Computed values

| formula | space group | system | theory | remark | result | experimental value |
|---|---|---|---|---|---|---|
| PbZn3Te4 | R3m | - | PET-OMAD-S (machine-learned potential) | - | volume 32 Å³/atom | - |
| ZrP | P6_3/mmc | - | HSE | - | computed band gap 0.0 eV | - |
| MoF6 | P-31m | under 1.5 GPa pressure | HSE06+D3 | - | volume 14 Å³/atom | MoF6 (Pnma) at ambient pressure: volume = 14.84 Å³/atom (diffraction) |
| Mn4CoIr7 | C2 | - | MACE-MPA-0 (machine-learned potential) | not the ground state | lowest optical phonon at the zone centre (negative if imaginary) 85.25 cm⁻¹ | - |
| B2 NbRu | Pm-3m | - | r²SCAN | - | volume 16 Å³/atom | volume = 16.14 Å³/atom (diffraction) |
| C4H5NO4Se | P-1 | on the lattice of C4H5NO4S | rVV10 | - | mean distance to the nearest neighbour 1.254 Å; mean distance from the Se site to its 2 nearest neighbours 1.631 Å | - |
| 4H-ZnS | P6_3mc | biaxially strained by -0.5% in the (11-20) plane | Stillinger-Weber (force field) | - | energy relative to the unstrained cell 0.303 meV/atom; mean in-plane stress, positive in tension -0.497 GPa | - |
| Ga2Al3BAs6 | Cm | (010) plane strained biaxially by +2.4%, remaining dimensions unchanged | LAK | - | mean electron effective mass 0.18 m_e | - |
| CoPt2Ni5 | Cmmm | - | GGA-PBEsol | - | net magnetic moment 0.7 μB/atom | - |
| TaS2 | R-3m | - | r2SCAN+D3(BJ) | - | volume 20 Å³/atom | TaS2 (Fmm2): volume = 35.06 Å³/atom (diffraction) |
| W2MoSe4Te2 | P3m1 | +1.5% biaxial strain in the (0001) plane | SCAN | - | mean electron effective mass 0.40 m_e | - |
| CrIr3 | Pm-3m | - | LDA | - | density of states within about 0.2 eV of the Fermi level 0.733 states/eV per atom; mean Fermi velocity 5.649 10⁵ m/s; spin polarisation near the Fermi level 34.25 %; largest spin moment on one atom 1.326 μB | - |
| MnFe4Al3 | P4/mmm | - | GGA-PBEsol | - | computed band gap 0.0 eV | - |
| Ti4N3 | I4/mmm | - | LDA | - | formation energy -2.2 eV/atom | - |
| C5H11NO5 | Cc | under 2 GPa pressure | HSE06+D3 | - | volume 7 Å³/atom | C5H11NO5 (Cc) at ambient pressure: volume = 8.36 Å³/atom (122 K, diffraction) |
| MnCrP2 | P6_3/mmc | with the lattice vectors of MnWP2 | r2SCAN-L | - | net magnetic moment 0.6 μB/atom | - |
| TiAlV2Pd12 | I4/mmm | - | MACE-MPA-0 (machine-learned potential) | without LO-TO splitting | highest zone-center phonon frequency 235 cm-1 | - |
| La2GeBr2 | P-3m1 | - | rev-vdW-DF2 | - | volume 33 Å³/atom | - |
| Sr4La4Sb3As | Amm2 | - | GGA-PBEsol | - | volume 32 Å³/atom | - |
| Pb5HgS3Te3 | P3m1 | - | GGA-PBEsol | - | median energy of the optical transitions 1.920 eV | - |
| C4H6 | C2/m | biaxially strained by -1.5% in the (001) plane | HSE06+D3(BJ) | - | computed smallest direct gap 6.228 eV | - |
| Ti5Pt4Au | P4/mmm | - | HLE17 | - | density of states within about 0.2 eV of the Fermi level 1.238 states/eV per atom | - |
| Ba2IrPtS6 | Fm-3m | - | LDA | doubtful | density of states within about 0.2 eV of the Fermi level 1.294 states/eV per atom | - |
| AuSb3O6 | P2/m | with the lattice vectors of AuBi3O6 | r²SCAN | - | elastic Debye temperature 239.9 K | - |
| In3GaP4 | Amm2 | (001) plane strained biaxially by +2.25%, remaining dimensions unchanged | GGA-PBEsol | - | energy relative to the unstrained cell 10.97 meV/atom; mean in-plane stress, positive in tension 3.152 GPa | - |
| Zr2TiS6 | P-31c | - | HSE | - | computed band gap 1.3 eV | - |
| CoPt4Ni3 | I4/mmm | under 1.5 GPa pressure | TPSS | - | net magnetic moment 0.7 μB/atom | - |
| Cs3K3H4F2 | C2 | - | HSE12s | - | computed smallest direct gap 4.019 eV | - |
| VNi | Pm-3m | - | rev-vdW-DF2+SOC | - | density of states within about 0.2 eV of the Fermi level 1.743 states/eV per atom; largest spin moment on one atom 0.807 μB; largest orbital moment on one atom, in size 0.015 μB | - |
| Hf6MnAsP | P-6 | AFM stacking of FM (10-10) layers | GGA-PBEsol | doubtful | largest spin moment on one atom 0.695 μB; energy relative to the ferromagnetic start 12.79 meV per Mn atom | - |
| MnAg8Cu2 | C2/m | - | PET-OMat-S (machine-learned potential) | - | bulk modulus 94 GPa | - |
| MgGeO2 | I4mm | - | r2SCAN+D3(BJ) | - | mean electron effective mass 0.50 m_e | - |